Calculated properties

Task: estimate the r2SCAN+rVV10 result for MoNiTa2 in P4/mmm, tetragonal.
Answer: mean density of states in a window of roughly ±0.2 eV centred on E_F 0.867 states/eV per atom and mean Fermi velocity ⟨v_F⟩ 3.418 10⁵ m/s

Q: What does PBEsol+DMFT give for Fe2Mn2N in P4/mmm, tetragonal?
A: The calculated band gap E_g is 0.00 eV.

Task: estimate the DFT (r2SCAN) result for Ga5Al3Sb4As4 in Amm2 (-1.5% uniaxial strain along [100]).
Answer: lowest zone-centre optic mode frequency (negative when imaginary) 51.77 1/cm

Q: What does LDA (VWN) give for L12 Cu3Pd (P = 3 GPa)?
A: The mean density of states in a window of roughly ±0.2 eV centred on E_F is 0.386 states/eV per atom and the mean Fermi velocity ⟨v_F⟩ is 6.878 10⁵ m/s.

Q: What does DFT (PBEsol) give for ScZrZn6 in P-6m2 (on the lattice of YZrZn6)?
A: The mean density of states in a window of roughly ±0.2 eV centred on E_F is 0.451 states/eV per atom.

Task: estimate the vdW-DF3-opt1 result for Zr2N2O in I4/mmm.
Answer: VRH shear modulus G 37.47 GPa, E_Hill 104.0 GPa, elastic stiffness c11 186.2 GPa, elastic stiffness c12 131.8 GPa and elastic stiffness c13 126.7 GPa

Task: estimate the mBEEF result for AsBaRu in P4/nmm, tetragonal.
Answer: mean density of states in a window of roughly ±0.2 eV centred on E_F 0.585 states/eV per atom

Task: estimate the r2SCAN+D3(BJ) result for Pt3Se4Te2 in C2/m, monoclinic.
Answer: calculated band gap E_g 0.00 eV

Task: estimate the r2SCAN+rVV10 result for GeNi2O4 in Fd-3m, cubic.
Answer: highest spin magnetic moment among all atomic sites 1.675 μ_B
In the lab, it shows an ordered moment of 2.2 μB (cubic, for Ni, 4.2 K).

Q: What does optB86b-vdW give for LiMgPdSn-type CoCrFeGa (remark: doubtful)?
A: The magnetic moment is 0.49 Bohr magnetons per atom.
Measurements on CoCrFeGa (F-43m) find a saturation moment per atom of 0.5175 μB (cubic quaternary Heusler, LiMgPdSn type, 8 K, magnetisation isotherm).

Task: estimate the MACE-MPA-0 (machine-learned potential) result for TaPt in Amm2.
Answer: lowest zone-centre optic mode frequency (negative when imaginary) 77.77 1/cm

Task: estimate the r2SCAN+D4+SOC result for AgCuSiTe4Zn in I-4, tetragonal.
Answer: E_f -0.18 eV/atom

Q: What does DFT (PBEsol) give for CS2Sc4 in Cmmm, orthorhombic?
A: The lowest zone-centre optic mode frequency (negative when imaginary) is 165.5 1/cm, the dimensionless electron–phonon coupling λ_el-ph is 0.242 and the 300 K electron mean free path is 7.407 nm.

Task: estimate the optB86b-vdW result for FeHf2Mn3 in R-3m, rhombohedral.
Answer: magnetic moment 0.53 Bohr magnetons per atom

Task: estimate the DFT (PBEsol) result for Al3As4Ga3P2 in P3m1, trigonal.
Answer: bulk modulus B_0 75 GPa

Task: estimate the hybrid DFT (HSE06) result for Cu2GeMg4Sn in P-6m2, hexagonal.
Answer: mean density of states in a window of roughly ±0.2 eV centred on E_F 0.274 states/eV per atom

Task: estimate the DFT (PBEsol) result for GaTaV2 in P4/mmm, tetragonal.
Answer: (ρλ)_avg over directions 14.72 10⁻¹⁶ Ω m², basal-plane ρλ 16.47 10⁻¹⁶ Ω m², c-axis resistivity–mean free path product 12.15 10⁻¹⁶ Ω m², Poisson's ratio (Hill) 0.297, polycrystalline longitudinal elastic wave velocity v_l 5.459 km/s and polycrystalline shear wave velocity 2.936 km/s

Q: What does WC give for CaN2Zr in R-3m, rhombohedral?
A: The average volume per atom is 13.1 Å^3/atom.

Q: What does PBEsol+D3 give for C2CsCu in P42/mmc, tetragonal?
A: The calculated band gap E_g is 1.62 eV.

Task: estimate the OFR2 result for GaPt in P63/mmc, hexagonal.
Answer: mean density of states in a window of roughly ±0.2 eV centred on E_F 0.239 states/eV per atom

Q: What does DFT (r2SCAN) give for Ga in R-3m, rhombohedral (P = 3 GPa)?
A: The average volume per atom is 20.6 Å^3/atom.
Experiment gives Ga (Cmcm) at ambient pressure a volume of 18.63 Å³/atom (220 K, diffraction).

Task: estimate the mTASK result for Ba3O6W in C2/m, monoclinic.
Answer: m_e* 1.01 m₀

Q: What does DFT (r2SCAN) give for PtRuScZr in F-43m, cubic (+2% (001) biaxial strain) (remark: without LO-TO splitting)?
A: The highest optical phonon frequency at Γ is 267 1/cm.

Q: What does hybrid DFT (HSE06) give for Br2Cl2In2Se in Fmmm, orthorhombic?
A: The maximum zone-centre phonon frequency ω_max of the modelled cell is 250.4 1/cm and the ΔE_mix vs. I4/mmm In2SeCl4 and I4/mmm In2SeBr4 is 0.421 meV atom⁻¹.

Task: estimate the hybrid DFT (HSE06) result for Ag3Pd in Pm-3m, cubic (remark: doubtful: it includes the strain energy of another functional's geometry).
Answer: E_f -0.11 eV/atom

Task: estimate the PET-OMAD-S+D3(BJ) (machine-learned potential) result for Cl3F in Cmc21, orthorhombic (P = 8 GPa) (remark: without LO-TO splitting).
Answer: highest optical phonon frequency at Γ 456 1/cm

Q: What does r2SCAN+rVV10 give for As4In4SZn in R3m, rhombohedral?
A: The calculated E_g (direct) is 0.215 eV.

Q: What does r2SCAN+SOC give for Al2Ga2SrZn2 in R-3m, rhombohedral (keeping the SrMg2Zn2Ga2 lattice)?
A: The mean density of states in a window of roughly ±0.2 eV centred on E_F is 0.302 states/eV per atom.

Task: estimate the TASK result for BiCuSSi in R3m, rhombohedral.
Answer: harmonic mean of the directional hole effective masses 0.217 m₀

Q: What does GW (G0W0 from r2SCAN) give for HgMgS2 in R3m, rhombohedral?
A: The calculated E_g (direct) is 1.803 eV.

Q: What does hybrid DFT (HSE06) give for NiO4Pd2 in Cmmm, orthorhombic (remark: doubtful: it relaxed to a cell whose proportions differ from the given one's by over 8%)?
A: The mean density of states in a window of roughly ±0.4 eV centred on E_F is 0.377 states/eV per atom, the maximum zone-centre phonon frequency ω_max of the modelled cell is 599.0 1/cm and the ΔE_mix vs. Cmmm Ni3O4 and Cmmm Pd3O4 is -32.90 meV atom⁻¹.

Q: What does MVS give for InGa3Al4P8 in R3m?
A: The calculated band gap E_g is 1.73 eV.